Calculated properties

In experiments on Cu2ZnSiS4 (Pmn21), a = 7.437, b = 6.4, c = 6.139 Å (296 K, diffraction, on the paper's own axes) and the density is 3.968 g/cm³ (wurtz-stannite, 300 K, X-ray).
Q: What does DFT-HSE06 give for wurtz-stannite Cu$_{2}$ZnSiS$_{4}$?
A: The cell parameter a is 7.348 angstrom, the unit-cell parameter b is 6.475 angstrom, the cell parameter along the c axis is 6.147 angstrom, the calculated density is 3.961 g/cm^3, the average nearest-neighbor distance is 2.202 angstrom and the average distance from Cu to its 4 nearest neighbors is 2.320 angstrom.

Task: estimate the PBEsol+DMFT result for a neutral interstitial Ar atom (Ar$_\text{i}$) in CaMnF$_{6}$ in P312 (supercell of 24 atoms).
Answer: max. long-lived d moment (PM state) 2.945 μ_B and instantaneous d-shell moment (maximum over sites) 3.094 μ_B

Task: estimate the DFT-PBEsol result for CsRbMgMnF$_{6}$ in Pmmm (remark: doubtful).
Answer: hole eff. mass (directional harmonic avg.) 2.074 m₀

Q: What does WC give for the (010) Mg$_{2}$MnGaN$_{4}$ surface in Pmn2$_{1}$ (film 11.4 angstroms in thickness)?
A: The highest spin moment of any atom is 1.676 μ_B.

Q: What does HSE12s give for Nb2Mn3Rh in P63/mmc?
A: The D(E) averaged from about 0.4 eV below to about 0.4 eV above E$_{F}$ is 0.698 states/eV per atom.

Q: What does PET-MAD-S 1.6 (machine-learned potential) give for SrMgGaGe$_{2}$ in I$\bar{4}$m2?
A: The incompressibility is 50 GPa.

Task: estimate the BEEF-vdW result for Nb$_{2}$Pd in I4/mcm (remark: doubtful: it includes the strain energy of another functional's geometry).
Answer: formation enthalpy -0.01 eV/atom

Task: estimate the DFT-PBEsol result for a neutral Ag-on-Al antisite (site 2 of 3) in YAg7Al5 in C2 (26-atom cell).
Answer: D(E) averaged from about 0.4 eV below to about 0.4 eV above E$_{F}$ 0.325 states/eV per atom

Task: estimate the BEEF-vdW result for Ag$_{4}$ZnIn$_{2}$ in C2/m.
Answer: calculated electronic band gap 0.00 eV

Q: What does DFT-PBEsol give for the (110) Ca$_{2}$BiAs surface in P4/mmm (film 5.0 angstroms in thickness) (remark: doubtful)?
A: The D(E) averaged from about 0.2 eV below to about 0.2 eV above E$_{F}$ is 0.368 states/eV per atom.

Q: What does vdW-DF3-opt2 give for VRu$_{2}$Zn in P4/mmm?
A: The D(E) averaged from about 0.4 eV below to about 0.4 eV above E$_{F}$ is 0.713 states/eV per atom.

Q: What does BEEF-vdW give for the (11$\bar{2}$0) PtNi$_{3}$ surface in R$\bar{3}$m (film 7.8 angstroms in thickness)?
A: The vacuum work function is 4.96 eV.